Computed values

formula; space group; functional; theoretical band-gap energy [eV]; experiment
AlK3O3; C2/m, no. 12; HSE; 4.52; -
Hg5Se4S; R3m, no. 160; HSE; 0.00; -
Ag2HgGeTe4; I-4; HSE; 0.55; -
AlGaO3; Pna2_1, no. 33; HSE; 5.45; AlGaO3 (alloy, R-3c): band gap 6.45 eV (film, XPS energy-loss onset)
Hg3Te2Se; Imm2, no. 44; r²SCAN; 0.00; -
HfAsTe; Immm, no. 71; HSE; 0.00; -
Al3LaCaO7; P2_1, no. 4; HSE; 6.02; -
BiLaBa2O6; C2/m, no. 12; r²SCAN+rVV10; 2.66; band gap 1.6 eV (optical absorption)
Cu3Si2; R-3m, no. 166; r²SCAN; 0.00; -
Rb2Se2O5 (rubidium pyroselenite); P1, no. 1; HSE06+D3; 4.99; -
Pd8InTe2; P4mm; r²SCAN; 0.00; -
BiMg2O4; C2/m; HSE; 0.53; -
Zn2As2O7 (zinc pyroarsenate); C2/c, no. 15; HSE; 4.17; -
LaYO4; P2_1/m, no. 11; HSE; 5.42; -
Ag5Pd3; R-3m, no. 166; r²SCAN+rVV10; 0.00; -
ScRbTe4; P4/nbm, no. 125; r²SCANh; 0.58; -
Sn4TeS3; P-1; r²SCAN+rVV10; 0.77; -
Ta2Se9; P-1, no. 2; HSE; 1.21; -
C54 titanium digermanide; -; r²SCAN; 0.00; band gap 0 eV (metallic, no gap)
Nb2Se9; P-1, no. 2; HSE; 1.48; -
Hg2PO3F (mercury(I) monofluorophosphate); Ibam, no. 72; HSE; 2.74; -
GaCs6Sb3; P2_1/m, no. 11; HSE; 1.07; -
Hf3Ca2O8; C2/m, no. 12; DD-RSH-CAM with spin-orbit coupling; 7.56; -
ScAgO2; P6_3/mmc, no. 194; HSE; 3.55; ScAgO2 (R-3m): optical gap 3.8 eV (powder, diffuse reflectance)